Simulation summary

When K3VO4 (Imm2) is calculated with GGA-PBEsol, the volume is 19 A^3/atom. When K3VO4 (I-42m) is measured, the volume is 17.82 Å³/atom (diffraction). When Na2AgF3 (Immm, #71) is calculated with SevenNet-l3i5+D3(BJ) (machine-learned potential), the volume is 14 A^3/atom. When MgTlI3 (P2_1/m, #11) is calculated with rVV10, the volume is 37 A^3/atom. We ran GGA-PBEsol on BaTiAs2O8 (C2/m, #12) and found that its volume is 15 A^3/atom.